Computed values

IrCuAl4 (Cmmm) was studied in PET-OMat-S (machine-learned potential), where its cell volume per atom equals 16.8 Å³ per atom.

Within PBE+U, LiMn3Co2O8 (Cm) is found to have a cell volume per atom of 10.6 Å³ per atom.

Within DFT (PBEsol), KO3Cl (Pnma) is found to have a cell volume per atom of 17.3 Å³ per atom. In experiments on KO3Cl (Pnma), the volume is 17.35 Å³/atom (296 K, diffraction).

KRbAu2O4 (Amm2) ((001) in-plane biaxial strain of -3%) was studied in DFT (PBEsol), where its cell volume per atom equals 19.8 Å³ per atom.

epsilon-InSe (P-6m2) was studied in PBEsol+D3(BJ), where its cell volume per atom equals 27.2 Å³ per atom.

Within PET-OMAD-S (machine-learned potential), Sc2InAlN4 (P4/mmm) is found to have a cell volume per atom of 11.0 Å³ per atom.

Within DFT (PBE), smithsonite (ZnCO3) (R-3c) (under an applied pressure of 15 GPa) is found to have a cell volume per atom of 8.9 Å³ per atom. Experiment gives ZnCO3 (R-3c) at ambient pressure a volume of 9.39 Å³/atom (diffraction).

ordered Cd0.25Zn0.75O (Amm2) was studied in DFT (PBE), where its cell volume per atom equals 13.4 Å³ per atom.